Calculated properties

PBE+D3 gives corundum-type gallium oxide (0001) (t$_{film}$ = 4.5 Å) a calculated E$_{g}$ of 2.23 eV. Experimentally, bulk Ga2O3 (α, corundum, R-3c) has a band gap of 5.1 eV.
PBEsol gives D022 vanadium trialuminide (100) (t$_{film}$ = 3.7 Å) a calculated E$_{g}$ of 0.00 eV.
PBE predicts that Mo$_{2}$Co (101) (space group I4/mcm) (t$_{film}$ = 7.4 Å) has a calculated E$_{g}$ of 0.00 eV.
PBE0@PBE predicts that a free-standing 2D crystal of alpha-lead(II) oxide (space group P4/nmm) (2-layer-thick film) has a calculated E$_{g}$ of 3.58 eV. Experiment gives bulk PbO (litharge (α, tetragonal), P4/nmm) a band gap of 1.9 eV.
LDA gives CdI2-type hafnium disulfide a calculated E$_{g}$ of 0.66 eV. In the lab, it shows a band gap of 1.96 eV (1T octahedral layered).
GFN1-xTB (tight binding) gives ordered Si$_{0.875}$Ge$_{0.125}$ (space group P$\bar{4}$3m) a calculated E$_{g}$ of 0.23 eV.
revPBE predicts that IrWO$_{5}$ (space group Pm) has a calculated E$_{g}$ of 0.00 eV.
HSEsol gives delafossite CuRhO$_{2}$ (space group R$\bar{3}$m) a calculated E$_{g}$ of 2.16 eV. Experiment gives it an optical gap of 1.9 eV (roughly, at an unstated temperature, by diffuse reflectance, on a powder).
AM05 predicts that the (11-20) surface of In2GaSb3 (space group P3m1) (9.0 Å film) has a calculated E$_{g}$ of 0.77 eV.
HSE06@PBE gives the (11-20) surface of MgZnO2 (space group P3m1) (6.6 Å film) a calculated E$_{g}$ of 3.92 eV. As measured, MgZnO2 (alloy, P63mc) has a band gap of 4.5 eV (film).
HSE06 predicts that cubic vacancy-ordered double perovskite rubidium hexaiodostannate has a calculated E$_{g}$ of 0.62 eV.
PBEsol gives ordered AlP$_{0.25}$As$_{0.5}$Sb$_{0.25}$ (11$\bar{2}$0) (space group R3m) (t$_{film}$ = 6.1 Å) (remark: doubtful: the gap is so narrow that the bands may be crossed or inverted) a calculated E$_{g}$ of 0.02 eV.
HSE06 gives the (111) surface of Sr2FeH6 (space group Fm-3m) (12.9 Å film) (remark: doubtful) a calculated E$_{g}$ of 2.77 eV.
HSE06@PBE gives a free-standing 2D crystal of BiSbTe$_{3}$ (space group R3m) (3-layer-thick film) a calculated E$_{g}$ of 0.56 eV.
HSE06 predicts that rock-salt lead telluride (001) (t$_{film}$ = 16.1 Å) has a calculated E$_{g}$ of 1.19 eV. In the lab, bulk PbTe (rock salt, Fm-3m) shows a band gap of 0.32 eV (300 K, earlier experiment).
PBE gives vanadium monoboride (110) (space group Fm$\bar{3}$m) (t$_{film}$ = 9.1 Å) a calculated E$_{g}$ of 0.00 eV. Measurements on bulk VB (Cmcm) find a band gap of 0 eV (metallic, no gap).
HSE06@PBE gives alpha-quartz silica (space group P3$_{1}$21) a calculated E$_{g}$ of 7.54 eV. Experiment gives SiO2 (P3121) a band gap of 9.0 eV (quartz, approximate).
r²SCAN predicts that ordered Sn$_{0.25}$Si$_{0.75}$ (010) (space group Fmm2) (slab thickness 14.5 Å, H-passivated) has a calculated E$_{g}$ of 0.69 eV.
PBEsol predicts that CSi$_{2}$ (11$\bar{2}$0) (space group P3m1) (t$_{film}$ = 4.8 Å) has a calculated E$_{g}$ of 0.00 eV.
PBE gives Cd$_{5}$ZnO$_{6}$ (space group C2/m) a calculated E$_{g}$ of 0.00 eV. When Cd5ZnO6 (alloy, Fm-3m) is measured, the band gap is 1.09 eV (film, ARPES).
vdW-DF-C09 predicts that Ta$_{2}$NbSi$_{6}$ (001) (space group C222) (t$_{film}$ = 19.8 Å) has a calculated E$_{g}$ of 0.00 eV.
HSE06@PBE gives a free-standing 2D crystal of MoSeTe (space group R3m) (3-layer-thick film) (remark: doubtful: the step to a band edge, which was taken from another method's bands, may not hold here) a calculated E$_{g}$ of 0.78 eV.
PBE predicts that ScZnAlO$_{4}$ (space group Cm) has a calculated E$_{g}$ of 2.59 eV.
LDA gives VTiCN (11$\bar{2}$0) (space group R3m) (t$_{film}$ = 5.8 Å) a calculated E$_{g}$ of 0.00 eV.
PW91 gives half-Heusler ScPtBi a calculated E$_{g}$ of 0.00 eV.
PBEsol gives Ag$_{2}$BC (space group P$\bar{6}$m2) a calculated E$_{g}$ of 0.00 eV.
PBE gives the (100) surface of SiWO4 (space group Cmmm) (12.7 Å film) a calculated E$_{g}$ of 0.00 eV.
HSE06@PBE gives scotlandite (lead sulfite) a calculated E$_{g}$ of 4.43 eV.
PBE gives PbBi (110) (space group P4/mmm) (t$_{film}$ = 15.0 Å) a calculated E$_{g}$ of 0.00 eV.
PBEsol predicts that a (111)-oriented film of tantalum (~10 Å thick, outermost Ta replaced by Nb) has a calculated E$_{g}$ of 0.00 eV.
revPBE gives FeCoO$_{2}$ (110) (space group P4/mmm) (t$_{film}$ = 8.5 Å) (remark: not the ground state) a calculated E$_{g}$ of 0.00 eV.
GLLB-SC gives Cd$_{3}$SeTe$_{2}$ (100) (space group Imm2) (t$_{film}$ = 4.5 Å) a calculated E$_{g}$ of 3.40 eV.